Computed values

[HSE06@PBE] In2Al3As5 in No. 5, (001) biaxial strain, ε = +1%: calculated smallest valence-to-conduction band gap at the same k-point = 1.339 eV
[r²SCAN] NiWO4 in P2/c, no spin: cell volume per atom = 10.3 Å3/atom [observed: NiWO4 (P2/c): volume = 10.65 Å³/atom (diffraction)]
[GGA-PBE] molybdenum disulfide, 2D sheet, lattice fixed to that of MoSe2: calculated energy gap = 0.71 eV
[GGA-PBEsol] MgMnSe2 in I41/amd (remark: doubtful: it includes the strain energy of another functional's geometry): formation energy per atom = -0.81 eV atom⁻¹
[GGA-PBEsol] Ti2W2IrCu3 in I4mm (remark: doubtful: it includes the strain energy of another functional's geometry): formation energy per atom = -0.02 eV atom⁻¹
[revPBE] PdIr in No. 166, (0001) biaxial strain, ε = +2.4%: Fermi velocity averaged over the Fermi surface = 4.102 10⁵ m/s
[GGA-PBE] Rh3Pb2Te2 in No. 166 (remark: doubtful: it includes the strain energy of another functional's geometry): formation energy per atom = -0.09 eV atom⁻¹
[GGA-PBE] GeSi4 in No. 166: cell volume per atom = 21.0 Å3/atom
[LDA (VWN)] cadmium selenide in No. 152 (remark: doubtful: the gap is so narrow that the bands may be crossed or inverted): calculated energy gap = 0.14 eV [observed: CdSe (hexagonal, P63mc): band gap = 1.7 eV]
[rigid-ion Morse (force field)] GeSi2O6 in C222, -1.5% uniaxial strain along [001]: cell volume per atom = 14.8 Å3/atom
[HSE06@PBE] gallium telluride, 2D sheet, lattice fixed to that of GaSe: IP = 4.63 eV
[GGA-PBEsol] aluminum nitride in No. 225, +2.4% shear, axes [001] and [110]: E_strain = 4.626 meV per atom, shearing stress (τ) = 7.473 GPa
[GGA-PBEsol] ZrTi3O8 in No. 8: calculated energy gap = 2.26 eV
[GGA-PBEsol] Sn2Ge3Si3 in R3m: a-axis length = 4.099 angstrom, unit cell dimension c = 40.32 angstrom, volumetric mass density = 4.581 g cm⁻³, average nearest-neighbor distance = 2.456 angstrom
[PET-OMat-S (machine-learned potential)] ZnNaAgSnSe4 in C2, at 2 GPa: cell volume per atom = 24.7 Å3/atom
[GGA-PBEsol] CdZn5O6 in Cm, +0.8% uniaxial strain along [001]: E_strain = 0.199 meV per atom, uniaxial normal stress (compression negative) = 0.721 GPa
[revPBE] rutile NbO2 in P42/mnm: cell volume per atom = 12.1 Å3/atom [observed: NbO2 (I41/a): volume = 11.71 Å³/atom (diffraction)]
[GGA-PBEsol] Nb3VO8 in No. 21: density of states N(E) averaged over approximately EF ± 0.4 eV = 0.308 states/eV per atom, spin polarization near EF = -12.59 %, maximum local spin moment = 0.752 μ_B
[MACE-MPA-0+D3(BJ) (machine-learned potential)] CdZn2Al2O6 in No. 160: cell volume per atom = 11.3 Å3/atom
[SevenNet-l3i5 (machine-learned potential)] SiAl2 in No. 164, lattice fixed to that of GaAl2 (remark: doubtful: it relaxed to a cell whose proportions differ from the given one's by over 8%; without LO-TO splitting): ω_max(Γ) = 224 cm⁻¹
[GGA-PBEsol] CsCl-type nickel monosilicide: density of states N(E) averaged over approximately EF ± 0.2 eV = 0.300 states/eV per atom, Fermi velocity averaged over the Fermi surface = 6.870 10⁵ m/s
[r²SCAN+rVV10] CuFeHf2O6 in No. 146: net magnetic moment μ = 0.50 Bohr magnetons per atom
[r²SCAN] Ta2Si in I4/mcm, +1.5% biaxial strain in the (001) plane: density of states N(E) averaged over approximately EF ± 0.2 eV = 0.539 states/eV per atom
[GGA-PBEsol] Cs2NaLaCl6 in P4/mmm: C33 = 55.35 GPa, C44 = 6.59 GPa, Poisson's ratio (Voigt–Reuss–Hill average) = 0.287, polycrystalline longitudinal sound velocity = 3.167 km s⁻¹, polycrystalline transverse sound velocity = 1.731 km s⁻¹, Debye temperature (elastic) = 179.6 K
[GGA-PBEsol] Mg2Zn2S3Se in No. 1, P1-ordered, unlike-pair fraction 67%: formation energy per atom = -1.06 eV atom⁻¹
[CHGNet 0.3.0 (machine-learned potential)] W2MoO9 in No. 164, ε_[0001] = -0.8%, uniaxial: cell volume per atom = 14.3 Å3/atom
[PW91] PdNi3 in No. 65: net magnetic moment μ = 0.59 Bohr magnetons per atom [observed: Ni0.75Pd0.25 (alloy, Fm-3m): saturation moment per atom = 0.59 μB]
[r²SCAN] calcium oxide: electron effective mass m* = 0.57 m_0 [observed: CaO (phase not stated): electron mass = 0.68 m_e (700 to 800 K, polaron, Hall mobility)]
[GGA-PBEsol] tungsten diselenide, 2D sheet (remark: without LO-TO splitting): ω_max(Γ) = 309 cm⁻¹
[GGA-PBEsol] Ba2BiTaO6 in No. 148: calculated energy gap = 2.46 eV [observed: Ba2BiTaO6 (R-3): band gap = 3.2 eV (film, 40 nm, optical absorption)]
[GGA-PBEsol] copper gallium oxide in No. 160: cell volume per atom = 11.8 Å3/atom [observed: CuGaO2 (R-3m): volume = 11.32 Å³/atom (diffraction)]
[WC] CdTe in P63/mmc, at 1 GPa: density of states N(E) averaged over approximately EF ± 0.2 eV = 0.217 states/eV per atom, Fermi velocity averaged over the Fermi surface = 4.969 10⁵ m/s